1. InB4P3As2 (R3m), pressurized to 6 GPa: MACE-MPA-0 (machine-learned potential) average volume per atom 14.1 Å3/atom
2. B2CO (I-42d), pressurized to 5 GPa: AM05 calculated bandgap 2.80 eV
3. PdCoO2 delafossite, pressurized to 10 GPa: r²SCAN (remark: doubtful: two programs disagree under PBEsol) c-axis Drude plasma frequency 0.237 eV, product of resistivity and electron mean free path along the c direction 6306 10⁻¹⁶ Ω m²; vs measured: PdCoO2 (R-3m) at ambient pressure: plasma energy 0.285 eV (single crystal, along c, 295 K, polarized reflectance)
4. MgCoGe (P4/nmm), +1.5% equibiaxial strain in (001): HSE06 calculated bandgap 0.00 eV
5. Sc3Ti3Ru2Al4 (I4/mmm), +2.25% shear strain between [100] and [001]: HISS calculated bandgap 0.00 eV
6. Sr3CaAu4P4 (C2/m): PBEsol formation energy per atom -0.94 eV atom⁻¹
7. In2Ga3Sb2As3 (Imm2): optPBE-vdW average volume per atom 29.0 Å3/atom
8. Sc3AuIn2 (P4/mmm): WC average DOS within approximately ±0.4 eV of the Fermi level 0.876 states/eV per atom
9. antiperovskite Sc3InN (Pm-3m): mBEEF average DOS within approximately ±0.2 eV of the Fermi level 0.493 states/eV per atom
10. HfSe2 (hafnium diselenide) (P2_1/c): r²SCAN average volume per atom 23.3 Å3/atom
11. Sc2AuAg (P4/mmm): HSE06 (remark: doubtful: it includes the strain energy of another functional's geometry) formation energy per atom -0.58 eV atom⁻¹
12. TiTa2W3 (Cmm2): r²SCAN average DOS within approximately ±0.2 eV of the Fermi level 0.939 states/eV per atom, direction-averaged ωp 5.663 eV, direction-averaged ρλ 8.051 10⁻¹⁶ Ω m²
13. ZnSb (zinc monoantimonide) (P-1): r²SCAN calculated density 5.924 g/cm3, average nearest-neighbour interatomic distance 2.629 Å, cell parameter a 4.483 Å, b lattice parameter 4.508 Å, lattice constant c 6.377 Å, mean Sb-site bond distance (CN = 5) 2.763 Å; vs measured: ZnSb (Pbca): density 6.41 g/cm³
14. BiSbTe3 (P2/m), pressurized to 1 GPa: rVV10 (remark: doubtful: the gap is so narrow that the bands may be crossed or inverted) calculated bandgap 0.06 eV
15. CaSbAsO6 (P312): PBEsol average volume per atom 12.5 Å3/atom
16. BeHg7SSe7 (P3m1): PBEsol lowest optical phonon frequency at Γ (imaginary shown as negative) 13.80 cm^-1